{"formula": "PmTaO4", "sg": "#13", "xc": "DFT (r2SCAN)", "high-frequency dielectric constant": 4.32, "lowest optical phonon frequency at Γ [cm-1]": 109, "ω_max(Γ) with LO–TO splitting [cm-1]": 828, "mean infrared-active phonon frequency [cm-1]": 233}
{"formula": "RbSbTe2", "sg": "#227", "xc": "DFT (r2SCAN)", "high-frequency dielectric constant": 11.81}
{"formula": "LaAlO3", "sg": "I4/mcm", "measured": "LaAlO3 (perovskite, R-3c): electronic permittivity = 4.51 (single crystal, FTIR reflectivity with factorized TO-LO fit)", "xc": "DFT (r2SCAN)", "high-frequency dielectric constant": 4.40, "lowest optical phonon frequency at Γ [cm-1]": -29, "ω_max(Γ) with LO–TO splitting [cm-1]": 769}
{"formula": "CsICl", "sg": "#139", "xc": "DFT (r2SCAN)", "high-frequency dielectric constant": 3.25}